{"compound": "RbScO2", "space_group": "R-3m", "method": "r2SCAN", "net magnetization [μB/atom]": 0.00}
{"compound": "RbPb2AuO4", "space_group": "P4mm", "method": "HSE06", "net magnetization [μB/atom]": 0.00}
{"compound": "monoclinic Fe2OCl4", "space_group": "C2/m", "method": "r2SCAN+rVV10", "calculated band gap [eV]": 1.32}
{"compound": "tetragonal TiSi2O6", "space_group": "I4/mmm", "method": "r2SCAN", "formation energy [eV per atom]": -3.06}
{"compound": "monoclinic Eu2SiS4", "space_group": "P21/m", "method": "r2SCAN+U, with Eu²⁺ and U = 5 eV", "position of the lowest unoccupied 4f level (r2SCAN+U) [eV]": 9.7, "energy position of the topmost occupied 4f state from r²SCAN+U [eV]": -0.4}
{"compound": "UOS", "space_group": "P4/nmm", "method": "r2SCAN", "V/N [Å³/atom]": 16.7, "expt.": "volume = 16.48 Å³/atom (diffraction)"}
{"compound": "tetragonal AgUO2(PO4)", "space_group": "P4/nmm", "method": "r2SCAN", "formation energy [eV per atom]": -2.42}
{"compound": "MnPO4·6H2O", "space_group": "P1", "method": "r2SCAN", "remark": "the magnetic order is undecided", "largest local moment [Bohr magnetons]": 3.35, "magnetisation μ0M [T]": 0.24, "magnetic energy difference ΔE = E_other − EFM (lowest-energy other order) [meV per magnetic atom]": 0.0}
{"compound": "tetragonal Cs4SbCl", "space_group": "P4/mmm", "method": "r2SCAN+rVV10", "crystallographic density Dx [g/cm3]": 3.58, "energy relative to competing phases [meV atom⁻¹]": 82, "energy of cohesion [eV per atom]": 2.29}
{"compound": "tetragonal BaMn2P2", "space_group": "I4/mmm", "system": "transition: Néel", "method": "r2SCAN fit to orders, Monte Carlo", "Néel point from a spin-model fit to magnetic orders [K]": 611, "expt.": "Néel temperature = 795 K (by magnetic susceptibility, on a single crystal)"}
{"compound": "tetragonal FeCo2Pt", "space_group": "P4/mmm", "method": "r2SCAN", "net magnetization [μB/atom]": 1.81}
{"compound": "Cs2Pd3Se5", "space_group": "P-6m2", "method": "HSEsol", "calculated band gap [eV]": 1.31}
{"compound": "Rb2PtAs2", "space_group": "Cmcm", "method": "HSE06 with spin-orbit coupling", "HSE06 lowest direct band gap minus fundamental band gap, both including spin–orbit coupling [eV]": 0.02}
{"compound": "monoclinic Cd2Fe3O8", "space_group": "C2", "method": "r2SCAN", "net magnetization [μB/atom]": 0.00}
{"compound": "Ba2LaBiO6", "space_group": "P21/c", "method": "r2SCAN", "crystallographic density Dx [g/cm3]": 7.00, "energy relative to competing phases [meV atom⁻¹]": -66, "energy of cohesion [eV per atom]": 5.33}
{"compound": "AsTe", "space_group": "P21/m", "method": "vdW-DF-cx", "formation energy [eV per atom]": 0.02}